{"compound": "tungsten phosphide", "space_group": "F4̄3m", "method": "r²SCAN", "ρ [g/cm3]": 9.098, "mean NN distance [Å]": 2.335, "unit cell dimension a [Å]": 5.393, "shortest distance between tungsten and a neighbouring atom [Å]": 2.335, "measured": "WP (MnP type, Pnma): density 12.06 g/cm³ (direct density measurement)"}
{"compound": "Cd5STe4", "space_group": "R3m", "method": "PBEsol0", "computed minimum direct band gap [eV]": 1.709}
{"compound": "TlCu2TaS4", "space_group": "Ama2", "system": "-1.2% biaxial strain in the (001) plane", "method": "GGA-PBEsol", "computed bandgap energy [eV]": 1.50}
{"compound": "Ba2FeSn2O7", "space_group": "P-421m", "method": "PBE+U", "ΔHf [eV/atom]": -2.32}
{"compound": "Lu₃Sc₅S", "space_group": "P6̄2m", "method": "PET-OMat-S (machine-learned potential)", "stiffness matrix element C44 [GPa]": 38.05, "νH": 0.265, "polycrystalline longitudinal elastic wave velocity vl [km/s]": 3.880, "polycrystalline transverse sound velocity [km/s]": 2.193, "θD^el [K]": 251.4}
{"compound": "InAlO₃", "space_group": "R3c", "system": "+0.5% biaxial strain parallel to (0001)", "method": "GGA-PBE", "mean atomic volume [Å³ per atom]": 10.6}
{"compound": "ZrRh", "space_group": "Pm-3m", "method": "revTPSS", "mean atomic volume [Å³ per atom]": 17.4, "measured": "volume 17.24 Å³/atom (diffraction)"}
{"compound": "10H-zinc sulfide", "method": "LDA", "computed bandgap energy [eV]": 2.05, "measured": "ZnS (β, zincblende, F-43m): band gap 3.84 eV"}
{"compound": "Hf₃SnS₃Se₅", "space_group": "P3m1", "method": "LAK", "reciprocal of the direction-averaged inverse hole effective mass [m_0]": 0.758}
{"compound": "V₂TaNbO₈", "space_group": "Pm", "system": "FM", "method": "vdW-DF-C09", "remark": "doubtful: it includes the strain energy of another functional's geometry", "ΔHf [eV/atom]": -2.78}
{"compound": "LaPrZn₆Si₄", "space_group": "P6/mmm", "system": "-1.2% biaxial strain parallel to (0001)", "method": "GGA-PBEsol", "remark": "doubtful", "density of electronic states g(E) within roughly 0.4 eV on either side of the Fermi level [states/eV per atom]": 0.889, "strain-induced change in total energy [meV per atom]": 1.611}
{"compound": "ZrSSe", "system": "2D slab", "method": "HSE06", "computed bandgap energy [eV]": 1.30}
{"compound": "rock salt barium sulfide", "space_group": "Fm3̄m", "system": "+1% biaxial strain parallel to (001)", "method": "WC", "reciprocal of the direction-averaged inverse hole effective mass [m_0]": 0.535, "strain-induced change in total energy [meV per atom]": 2.392, "average in-plane stress (σxx + σyy)/2 (tensile > 0) [GPa]": 1.147}
{"compound": "WNi", "space_group": "P4/mmm", "system": "-0.8% biaxial strain parallel to (001)", "method": "LDA+SOC", "density of electronic states g(E) within roughly 0.2 eV on either side of the Fermi level [states/eV per atom]": 0.946, "Fermi velocity averaged over the Fermi surface [10⁵ m/s]": 4.031}
{"compound": "Pb₂MgSeTe₂", "space_group": "P3̄m1", "method": "PET-OMat-S (machine-learned potential)", "mean atomic volume [Å³ per atom]": 30.6}
{"compound": "CdHgSe₂", "space_group": "P3m1", "system": "uniaxial strain ε = +1.5% along [11̄00]", "method": "GGA-PBE", "mean atomic volume [Å³ per atom]": 30.5}
{"compound": "Sn₄AsF₄Cl", "space_group": "Cm", "system": "under 4.5 GPa pressure", "method": "rev-vdW-DF2", "maximum first-shell As–neighbour separation r_max [Å]": 2.750, "volume strain εV [%]": -13.20}
{"compound": "Al3N2P", "space_group": "P3m1", "method": "GGA-PBEsol", "ΔHf [eV/atom]": -0.90}
{"compound": "TiWO₅", "space_group": "I4mm", "method": "rSCAN", "computed bandgap energy [eV]": 1.07}
{"compound": "Sc₂AlN₃", "space_group": "C2/m", "method": "GGA-PBE", "computed bandgap energy [eV]": 0.51}
{"compound": "antimony", "space_group": "Pm3̄m", "method": "LDA", "bulk modulus K [GPa]": 66, "measured": "Sb (R-3m): bulk modulus 39.7 GPa"}
{"compound": "TiSn₂Se₆", "space_group": "P3̄m1", "method": "PBE+rVV10L", "ΔHf [eV/atom]": -0.58}
{"compound": "PZT 50/50", "space_group": "P4mm", "system": "+1.2% biaxial strain parallel to (001)", "method": "r²SCAN", "mean atomic volume [Å³ per atom]": 13.7}
{"compound": "molybdenum mononitride", "space_group": "P6₃mc", "system": "from an initial WZ structure", "method": "GGA-PBEsol", "ΔHf [eV/atom]": -0.29, "measured": "MoN (phase not stated): formation enthalpy -70 kJ/mol"}